Ga<sub>5</sub>AlSb<sub>6</sub> [C222] by MACE-MPA-0+D3(BJ) (machine-learned potential) → V/N 29 Å³/atom
Ba2Ca2Hf3TiO12 [P-4] by MACE-MPA-0 (machine-learned potential) → V/N 14 Å³/atom
ilmenite-type sodium niobate [R-3] by PBEsol → V/N 13 Å³/atom [expt.: volume = 12.83 Å³/atom (diffraction)]
rutile SnO2 [P42/mnm] by PBE → V/N 13 Å³/atom [expt.: volume = 11.92 Å³/atom (diffraction)]
rock-salt TlBr [Fm-3m] by SevenNet-l3i5 (machine-learned potential) → V/N 39 Å³/atom [expt.: TlBr (Pm-3m): volume = 31.52 Å³/atom (diffraction)]
In<sub>6</sub>Al<sub>5</sub>GaS<sub>6</sub>Se<sub>6</sub> [P31m] by PBE+D3(BJ) → V/N 25 Å³/atom
Ba<sub>3</sub>TaNbO<sub>8</sub> [R3m] by PBEsol → V/N 17 Å³/atom
Co<sub>3</sub>PdSi<sub>4</sub> [R3] by PET-OMat-S (machine-learned potential) → V/N 12 Å³/atom
ordered CdS<sub>0.2</sub>Te<sub>0.8</sub> [Cm] by PET-MAD-S 1.6 (machine-learned potential) → V/N 33 Å³/atom
Bi<sub>3</sub>AlO<sub>6</sub> [R3] by SevenNet-l3i5 (machine-learned potential) → V/N 14 Å³/atom
LaZn3PbSi [P63/mmc] by PBEsol → V/N 21 Å³/atom
YInGeSiO<sub>7</sub> [P1] by PBE → V/N 13 Å³/atom
CaAg [P4/mmm] by PBE → V/N 26 Å³/atom [expt.: CaAg (Cmcm): volume = 27.05 Å³/atom (diffraction)]
K<sub>2</sub>Bi<sub>2</sub>SnS<sub>6</sub> [P-31m] by MACE-MPA-0 (machine-learned potential) → V/N 29 Å³/atom
SbPO<sub>5</sub> [C2/c] by SevenNet-l3i5 (machine-learned potential) → V/N 13 Å³/atom [expt.: volume = 12.35 Å³/atom (diffraction)]
SnSi3C4 [P-43m] by PET-OMAD-S (machine-learned potential) → V/N 12 Å³/atom
3R-NbS2 [R3m] by PBE+D3(BJ) → V/N 18 Å³/atom
PdGa<sub>2</sub>Al<sub>2</sub>Ge [R3m] by PBEsol → V/N 18 Å³/atom
potassium hydrogen difluoride [I4/mcm] by SevenNet-0 (machine-learned potential) → V/N 14 Å³/atom [expt.: volume = 13.68 Å³/atom (diffraction)]
WSSe [Pm] by PBE+D3(BJ) → V/N 19 Å³/atom
Al<sub>2</sub>Cu [C2/m] by PBE → V/N 15 Å³/atom [expt.: Al2Cu (I4/mcm): volume = 14.96 Å³/atom (diffraction)]
Ga<sub>2</sub>NAs [P3m1] by PBEsol → V/N 17 Å³/atom
ordered ZnSn<sub>0.5</sub>Ge<sub>0.5</sub>O<sub>3</sub> [C2/m] by rigid-ion Morse (force field) → V/N 11 Å³/atom
Nb<sub>3</sub>SeS<sub>5</sub> [Cm] by rev-vdW-DF2 → V/N 20 Å³/atom
ordered SbSn<sub>0.25</sub>Ge<sub>1.75</sub> [P2] by PBEsol → V/N 22 Å³/atom
ZrC [P63/mmc] by PET-OMat-S (machine-learned potential) → V/N 15 Å³/atom [expt.: ZrC (Fm-3m): volume = 12.98 Å³/atom (298 K, diffraction)]
β-silicon nitride by revPBE+D3 → V/N 11 Å³/atom [expt.: volume = 10.39 Å³/atom (200 K, diffraction)]
NbSeSBr2 [C2/m, no. 12] by PBE+D3(BJ) → V/N 24 Å³/atom
In6P4SbAs [C222] by r2SCAN → V/N 28 Å³/atom
BPSO3 [P1] by PBEsol → V/N 13 Å³/atom
LaY<sub>2</sub>Se<sub>3</sub> [Immm] by PBEsol → V/N 24 Å³/atom
selenium [Pm-3m] by PET-OMAD-S (machine-learned potential) → V/N 22 Å³/atom [expt.: Se (P21/c): volume = 28.47 Å³/atom (173 K, diffraction)]